Calculated properties

Within HSEsol, CoCuAu8 (Cmmm) (remark: not the ground state) is found to have a magnetic moment of 0.26 μB per atom.

Fr4Au4SeS3 (Imm2) was studied in PBEsol, where its hole mass (harmonic mean over directions) equals 0.827 m_e, its highest zone-centre vibration of the computed cell equals 337.0 cm⁻¹ and its energy of mixing from FrAuSe and FrAuS in the Cmcm structure equals 0.909 meV/atom.

F (R-3m) (at 1 GPa) was studied in SevenNet-l3i5+D3(BJ) (machine-learned potential) (remark: without LO-TO splitting), where its highest zone-center phonon equals 829 cm⁻¹.

Within PBEsol, Al2PSb (Pmc2_1) is found to have a lowest optical phonon at the zone centre (negative if imaginary) of 50.23 cm⁻¹.

Within HSE06, NiCu3 (C2/m) (remark: doubtful) is found to have a spin polarisation near the Fermi level of -22.19 %.

Within DD-r2SCANH, In3AlP3Sb (Cm) is found to have a calculated smallest direct gap of 0.928 eV.

Within r2SCAN, Na3In3Se4S2 (C2/m) is found to have a mean distance from Se to its 6 nearest neighbours of 2.882 Å and a mean distance from S to its 6 nearest neighbours of 2.821 Å.

Within PET-OMat-S (machine-learned potential), In2B6N5P3 (P3m1) is found to have a formation energy of -0.02 eV per atom.

Within PBEsol, ZnSn5 (Cmmm) is found to have a bulk modulus of 55 GPa.

Al7P2As2Sb3 (R3m) was studied in HSE06, where its calculated band gap equals 1.10 eV.

Within DD-r2SCANH, defect chalcopyrite MnGa2S4 is found to have a calculated band gap of 3.63 eV. As measured, it has a band gap of 3.47 eV (single crystal, in the basal plane, spectroscopic ellipsometry).

Within HSE06, CdO (P6_3mc) is found to have a calculated band gap of 1.03 eV. In experiments on CdO (phase not stated), the optical gap is 2.1 eV (table mostly from optical gaps).